Calculated properties

With DFT-PBEsol, we obtain for MgZn2-type BaMg2 a K0 of 23 GPa.
With DFT-PBEsol, we obtain for half-Heusler HfPtGe (uniaxially strained by +0.8% along [001]) (remark: doubtful) a theoretical direct gap Eg,dir of 1.234 eV.
With DFT-PBEsol, we obtain for Ca2Sb in I4/mmm, no. 139 a mean atomic volume of 30.7 Å^3/atom. As measured, Ca2Sb (I4mm) has a volume of 30.04 Å³/atom (diffraction).
With DFT-PBE, we obtain for MgPbS2 in P4/mmm, no. 123 (remark: doubtful: it includes the strain energy of another functional's geometry) an enthalpy of mixing ΔH_mix from the Fm-3m end members PbS and MgS of 176.0 meV per atom.
With DFT-r2SCAN, we obtain for Ta2Nb3 in R-3m, no. 166 (remark: without LO-TO splitting) a maximum zone-center phonon frequency (no LO-TO splitting) of 190 cm⁻¹.
Calculations on TaWRuC in P-6m2 with r2SCAN+SOC yield a theoretical VBM–CBM gap of 0.00 eV.
With rev-vdW-DF2, we obtain for BN in Fmm2 (-0.5% biaxial strain in the (010) plane) a mean atomic volume of 8.9 Å^3/atom. Measurements on unstrained BN (F-43m) find a volume of 5.91 Å³/atom (diffraction).
With WC, we obtain for Sr4TeS3 in Pm-3m a theoretical VBM–CBM gap of 2.03 eV.
Calculations on hawleyite (CdS) (under biaxial strain of -2.25% in the (111) plane) with GLLB-SC yield a theoretical VBM–CBM gap of 2.31 eV. In the lab, unstrained CdS (β, zincblende, F-43m) shows a band gap of 2.5 eV.
With DFT-PBEsol, we obtain for HfSiC2 in R3m, no. 160 (remark: doubtful) a mean clamped-ion dielectric constant of 12.29 and a static refractive index n(0) averaged over directions of 3.506.
With DFT-r2SCAN, we obtain for half-Heusler NaZnAs a mass per unit volume of 4.436 g cm⁻³, a ⟨dNN⟩ of 2.708 angstrom, a unit-cell parameter a of 6.253 angstrom and an average distance from the Na site to its 4 nearest neighbors of 2.708 angstrom. In the lab, NaZnAs (F-43m) shows a = 5.912 Å (cubic fluorite-like).
Calculations on cubic BAs in F-43m with PBE+D3 (remark: without LO-TO splitting) yield a maximum zone-center phonon frequency (no LO-TO splitting) of 694 cm⁻¹. In the lab, it shows a highest zone-centre phonon of 697.7 cm⁻¹ (zinc blende, single crystal, Raman spectroscopy).